Simulation summary

monoclinic Na₃BS₃ [C2/c, No. 15] was studied in r2SCAN+rVV10, where its shear modulus of elasticity equals 17 GPa and its elastic modulus equals 42 GPa.
Experiment gives Fe3Al (Fm-3m) a band gap of 0 eV (metallic, no gap). Within r2SCAN, Fe3Al [Fm-3m] is found to have a theoretical band gap of 0.00 eV.
The (20-1) surface of Ta2Te3 [C2/m] was studied in r2SCAN+rVV10, where its γ_surf equals 0.19 J/m².
Measurements on Ba3Si2As4 (C2/c) find a volume of 30.00 Å³/atom (diffraction). monoclinic Ba₃Si₂As₄ [C2/c, No. 15] was studied in r2SCAN, where its cell volume per atom equals 30.7 A^3/atom.
Within PBEsol, orthorhombic SmVSb₃ [Pbcm, No. 57] is found to have a shear modulus of elasticity of 50 GPa and an elastic modulus of 125 GPa.
tetragonal La₂Mn₂O₃S₂ [I4/mmm, No. 139] was studied in r2SCAN, where its magnetic moment equals 0.00 μ_B/atom.
cubic La₁₂Co₆Cu [Im3̄, No. 204] was studied in r2SCAN, where its theoretical band gap equals 0.00 eV.
The (101̄2) surface plane of hexagonal PbSc₃N₂ [P6₃/mmc, No. 194] was studied in PBEsol, where its electron work function equals 3.15 eV.
In the lab, Ca2PbO4 (Pbam) shows a band gap of 2.94 eV (orthorhombic, powder). orthorhombic Ca₂PbO₄ [Pbam, No. 55] was studied in HSE06, where its theoretical band gap equals 2.75 eV.
Experimentally, BP (F-43m) has an electronic permittivity of 8.2 (zinc-blende). zinc-blende BP [F-43m] was studied in r2SCAN, where its r2SCAN electronic dielectric constant equals 8.74.
hexagonal La₃MnBi₅ [P6₃/mcm, No. 193] was studied in r2SCAN, where its bulk modulus B_0 equals 53 GPa.
In the lab, TaSi2 (P6422) shows a bulk modulus of 192.5 GPa (295 K, resonant ultrasound spectroscopy). C40 TaSi₂ was studied in the RPA on the bulk modulus (on r2SCAN's orbitals), where its B_RPA equals 193 GPa.
orthorhombic CaMgAl [Imma, No. 74] was studied in r2SCAN+rVV10, where its magnetic moment equals 0.00 μ_B/atom.
LiRhAl2 [Fm-3m] was studied in r2SCAN, where its magnetic moment equals 0.00 μ_B/atom.
The (11-1) surface of Hf3Ni7 [P-1] (no spin) was studied in r2SCAN, where its γ_surf equals 2.42 J/m².
Within the RPA on a reaction (on r2SCAN's orbitals), rhombohedral BaPtH₆ [R3̄m, No. 166] (reaction: release_H2) is found to have a RPA decomposition energy per H₂ released of -0.41 eV per molecule.
Within HSE06, MgMnO3 [R-3] is found to have a theoretical band gap of 4.22 eV.
Li in an interstitial position (Liᵢ) in orthorhombic MgCu₆Al₆ [Immm, No. 71] was studied in r2SCAN, where its binding energy of a single interstitial Li atom equals -1.69 eV, its voltage on addition of one Li atom equals -1.69 V, its partial atomic volume of a single added Li atom equals 14.4 Å^3 and its total magnetic moment of the cell with one extra Li atom relative to the pristine cell equals 0.00 Bohr magnetons.
Within the RPA on formation and cohesion (on r2SCAN's orbitals), CuNbO3 [C2/m] is found to have an E_f (RPA) of -2.06 eV atom⁻¹ and a cohesive energy E_coh from ACFDT-RPA of 5.58 eV atom⁻¹.
Within r2SCAN, half-Heusler ScPdSb is found to have a shear modulus of elasticity of 51 GPa and an elastic modulus of 132 GPa.
cubic Sr₂MnSnO₆ [Fm3̄m, No. 225] was studied in r2SCAN+U, where its theoretical band gap equals 1.06 eV.
Within r2SCAN, hexagonal Co₃Ni [P6₃/mmc, No. 194] is found to have a maximum on-site magnetic moment of 1.94 Bohr magnetons, a net magnetization of 1.67 T, a magnitude of the spin polarization at the Fermi level of 48 % and an energy gain of the FM state over the most stable alternative spin configuration of 122 meV per magnetic atom.
Fe2Ir3 [R-3m] was studied in r2SCAN, where its magnetic moment equals 0.00 μ_B/atom.
monoclinic LaYO₂(O₂) [Cm, No. 8] was studied in HSE06, where its magnetic moment equals 0.00 μ_B/atom.